calcite-type vanadium borate; DFT (PBE); net moment 0.40 μB/atom; vs measured: saturation moment per atom 0.362 μB (single crystal, static magnetisation)
AlMnP2S6, two-dimensional structure; DFT-LDA; net moment 0.40 μB/atom
FeMnNiPt in P4mm, tetragonal; DFT (PBE); net moment 1.84 μB/atom
ferrous chloride in R-3m, rhombohedral; rev-vdW-DF2; net moment 1.33 μB/atom; vs measured: saturation moment per atom 1.467 μB (single crystal, in a saturating field, 4.2 K, saturation magnetisation above the metamagnetic transition)
AgEu6In in P-6m2, hexagonal; DFT (r2SCAN); net moment 5.76 μB/atom
NbO4V in Cmmm, orthorhombic, uniaxial ε_[100] = -4.5%, ε⊥ = 0; DFT (PBEsol); net moment 0.30 μB/atom
bismuth ferrite in P4mm, tetragonal, in the BiRuO3 lattice; LAK; net moment 0.98 μB/atom; vs measured: BiFeO3 (perovskite): saturation moment per atom 0.01 μB (in a saturating field, 5 K, weak ferromagnetism of canted antiferromagnet, epitaxial film, SQUID magnetometry)
MnSeTeZn in R-3m, rhombohedral; DFT-LDA; net moment 0.85 μB/atom
AsCe2N in P3m1, trigonal; DFT (PBE); net moment 0.50 μB/atom
Hf2O8VZr in Cmmm, orthorhombic, (001)-plane biaxial strain: -3.6%; SCAN; net moment 0.08 μB/atom
NaFeO2 in C2/m, -1% biaxial strain in the (001) plane; AM05; net moment 0.00 μB/atom; vs measured: unstrained NaFeO2 (R-3m): saturation moment per atom 1.25 μB (in a saturating field, pulsed-field magnetization to 25 T)
FeLuO6Sr3 in R-3c, rhombohedral; DFT (r2SCAN); net moment 0.00 μB/atom